DFT results

With DFT-r2SCAN, we obtain for tetragonal SrNiGa3 intermetallic (No. 107) a density of 6.16 g cm⁻³, a cohesive energy (E_coh) of 3.45 eV atom⁻¹ and an electronic DOS g(E_F) of 0.48 per eV per atom.

Calculations on orthorhombic cesium copper iodide CsCu2I3 (No. 63) with DFT-HSE06 yield a calculated band gap of 3.24 eV.

With HSE06+D3, we obtain for HfBrCl (R-3m) a V/N of 21.5 Å3/atom.

Calculations on monoclinic sodium aluminum telluride Na3AlTe3 (No. 15) (gap: HSE06) with the Bethe-Salpeter equation (on r2SCAN's bands) yield a lowest singlet exciton binding energy from the Bethe–Salpeter equation of 0.527 eV, an energy of the first non-dark singlet exciton relative to the lowest singlet of 159 meV and an exciton singlet–triplet splitting of 135.3 meV.

Calculations on GaAs grown at 900 °C (anion share 0.6) with Be at a doping level of 10^20.18 cm⁻³ with HSE (33% exact exchange) defect energies in mass action yield a log10 p (cm^-3) of 20.16 and a chemical-potential supersaturation of 0.0294 eV.

Calculations on orthorhombic Ta3BSe (No. 63) with r2SCAN+rVV10 yield a V/N of 15.9 Å3/atom.

Calculations on tetragonal lutetium nickel germanide LuNi2Ge2 (No. 139) with DFT-r2SCAN yield a magnetic moment of 0.00 μB per atom.

Calculations on SnSe, doped with 10^19.3 cm⁻³ Na, grown at 400 °C with anion share 1 with VASP (PBEsol with hybrid band edges) yield a log10 p (cm^-3) of 19.30, an acceptor level E_A of 0.00163 eV and a chemical-potential supersaturation of -0.143 eV.

Calculations on triclinic lithium lead chloride Li5Pb2Cl13 (No. 2) with G₀W₀@r2SCAN yield a calculated G₀W₀ quasiparticle band gap of 3.50 eV.

With PBE0, we obtain for hexagonal Bi2Si6O15 (No. 176) a V/N of 14.3 Å3/atom.

Calculations on LaNi2As2 (P4/nmm) with DFT-r2SCAN yield a formation energy from the elements of -0.93 eV atom⁻¹.

With r2SCAN+rVV10, we obtain for GeI2 (R-3m) a density of 5.06 g cm⁻³, an E_compound − E_competing phases of -40 meV per atom and a cohesive energy (E_coh) of 2.63 eV atom⁻¹. Experiment gives GeI2 (P-3m1) a cohesive energy of 2.31 eV per atom (heats of formation).

Calculations on the (0001) face of trigonal potassium hafnium nitride KHf2N3 (No. 164) (another termination) with r2SCAN+rVV10 (remark: may be polar) yield a γ_surf of 2.28 J/m2.

Calculations on monoclinic strontium bismuth fluoride Sr2BiF (No. 14) with DFT-r2SCAN yield a magnetic moment of 0.00 μB per atom.

Calculations on tetragonal lithium nickel phosphide LiNi2P2 (No. 139) with DFT-PBE yield a density of 4.72 g cm⁻³, an E_compound − E_competing phases of -12 meV per atom, a cohesive energy (E_coh) of 4.24 eV atom⁻¹ and an electronic DOS g(E_F) of 0.51 per eV per atom.

Calculations on xenotime yttrium phosphate (No. 141) with DFT-HSE06 yield a calculated band gap of 7.83 eV. Experimentally, it has an optical gap of 8.55 eV (powder, 7 K, exciton peak in VUV luminescence excitation spectrum).

Calculations on monoclinic CuAlS2 (copper aluminum disulfide) (No. 8) with HSE06+D3 yield a V/N of 17.9 Å3/atom. As measured, CuAlS2 (I-42d) has a volume of 18.57 Å³/atom (diffraction).

With r2SCAN+rVV10, we obtain for monoclinic barium copper nitride BaCuN (No. 15) a V/N of 20.3 Å3/atom. When it is measured, the volume is 20.67 Å³/atom (diffraction).

With r2SCAN+rVV10, we obtain for cubic RaPb3 intermetallic (No. 221) a V/N of 34.4 Å3/atom.

With DFT-PBE, we obtain for the (010) surface of ScGa (Cmcm) a work function of 3.31 eV.

Calculations on rhombohedral molybdenum disulphide with DFT-HSE06 yield a calculated direct gap E_g^dir of 2.14 eV.

With DFT-r2SCAN, we obtain for orthorhombic LaRhZn intermetallic (No. 62) a V/N of 20.5 Å3/atom.

With our DFT code (r2SCAN), we obtain for gallium-doped germanium grown at 900 °C with a dopant concentration of 10^20.37 cm⁻³ (remark: in holes, at the solubility limit) a log10 doping limit (cm⁻³) of 20.94.

Calculations on half-Heusler TiRhSb with r2SCAN+rVV10 yield a calculated direct gap E_g^dir of 1.86 eV.